Simulation summary

* PdCoFe (I4mm): DFT-PBEsol (remark: doubtful) DOS within ~0.2 eV of E$_{F}$ 0.868 states/eV per atom
* NbTa$_{3}$C$_{4}$ (C2/m), +3% equibiaxial strain in (001), other strain components zero: DFT-PBEsol DOS within ~0.2 eV of E$_{F}$ 0.356 states/eV per atom, E(ε) − E(0) 47.23 meV/atom, half-trace of the in-plane stress tensor (compression negative) 21.46 GPa
* W$_{6}$Ta (C2/m), (001) in-plane biaxial strain of -1.2%: r²SCAN+SOC (remark: doubtful: the k-mesh, or the interpolation on it, may be too coarse) DOS within ~0.2 eV of E$_{F}$ 0.350 states/eV per atom
* CsCoCl$_{3}$ (cesium trichlorocobaltate(II)) (P6$_{3}$/mmc), ferromagnetic configuration: AM05 DOS within ~0.2 eV of E$_{F}$ 0.874 states/eV per atom, degree of spin polarisation around E$_{F}$ -99.99 %, largest atomic spin magnetic moment 2.456 μ_B [experiment: CsCoCl3 (P63/mmc): ordered moment = 3.11 μB (single crystal, for Co, neutron diffraction)]
* Al$_{4}$Cu$_{2}$CoIr (Cmm2): DFT-PBEsol DOS within ~0.2 eV of E$_{F}$ 0.093 states/eV per atom
* K$_{2}$PdF$_{4}$ (potassium tetrafluoropalladate(II)) (I4/mmm): DFT-PBEsol DOS within ~0.2 eV of E$_{F}$ 0.241 states/eV per atom
* Ti4VCN4 (R3m), +1.5% biaxial strain in the (0001) plane, other dimensions held: DFT-PBE DOS within ~0.2 eV of E$_{F}$ 0.492 states/eV per atom, E(ε) − E(0) 8.416 meV/atom, half-trace of the in-plane stress tensor (compression negative) 9.345 GPa
* GaAuLi$_{2}$ (F$\bar{4}$3m), under 10 GPa pressure: DFT-PBEsol DOS within ~0.2 eV of E$_{F}$ 0.270 states/eV per atom, mean Fermi velocity ⟨v$_{F}$⟩ 11.01 10⁵ m/s
* AlNbSe2Te2, sheet: optB88-vdW DOS within ~0.2 eV of E$_{F}$ 0.330 states/eV per atom
* dhcp aluminium (P6$_{3}$/mmc), +3% equibiaxial strain in (0001), other strain components zero: DFT-PBEsol DOS within ~0.2 eV of E$_{F}$ 0.434 states/eV per atom, mean Fermi velocity ⟨v$_{F}$⟩ 12.78 10⁵ m/s, E(ε) − E(0) 16.76 meV/atom, half-trace of the in-plane stress tensor (compression negative) 4.915 GPa
* B2 ScRu: DFT-PBEsol DOS within ~0.2 eV of E$_{F}$ 0.932 states/eV per atom, mean Fermi velocity ⟨v$_{F}$⟩ 5.128 10⁵ m/s
* B31 nickel monosilicide, (100) in-plane biaxial strain of -1.2%: DFT-PBE DOS within ~0.2 eV of E$_{F}$ 0.286 states/eV per atom, E(ε) − E(0) 2.844 meV/atom, half-trace of the in-plane stress tensor (compression negative) -2.717 GPa
* Ni$_{6}$PtMn (P4/mmm): vdW-DF-C09 DOS within ~0.2 eV of E$_{F}$ 1.581 states/eV per atom, degree of spin polarisation around E$_{F}$ -28.86 %, largest atomic spin magnetic moment 3.033 μ_B
* EuSe (Fm-3m), on the lattice of EuS: DFT-PBE (remark: doubtful) DOS within ~0.2 eV of E$_{F}$ 0.190 states/eV per atom, degree of spin polarisation around E$_{F}$ 71.96 %
* NbMoS$_{4}$ (P$\bar{6}$m2), (0001) in-plane biaxial strain of +2.4%: r²SCAN+D3(BJ)-ATM DOS within ~0.2 eV of E$_{F}$ 0.463 states/eV per atom, E(ε) − E(0) 17.53 meV/atom, half-trace of the in-plane stress tensor (compression negative) 5.885 GPa
* ReTaS$_{3}$Se (P3m1): rSCAN DOS within ~0.2 eV of E$_{F}$ 0.676 states/eV per atom